r2SCAN predicts that thortveitite (Sc2Si2O7) (C2/m) (at 6 GPa) has a frequency of the lowest Γ-point optical mode (negative values denote imaginary frequencies) of 138.4 1/cm, a Tr(κ<sub>L</sub>)/3 at 300 K of 10.07 W/(m·K) and an isotropic average of the lattice thermal conductivity tensor at 300 K in the absence of isotopic disorder of 10.09 W/(m·K). Experiment gives Sc2Si2O7 (C2/m) at ambient pressure a thermal conductivity of 9.3 W/(m K) (polycrystal, 295 K, steady-state thermoreflectance).